Calculated properties

r²SCAN gives InBi (indium monobismuthide) (space group P4/nmm, #129) (biaxial ε$_{∥}$ = +1.6%, (110) plane) an atomic volume of 32.1 A^3/atom. In experiments on unstrained InBi (P4/nmm), the volume is 29.88 Å³/atom (diffraction).
PET-OMAD-S (machine-learned potential) gives Mg2TiO4 (space group Imma) (-0.8% biaxial strain in the (010) plane) an atomic volume of 10.6 A^3/atom.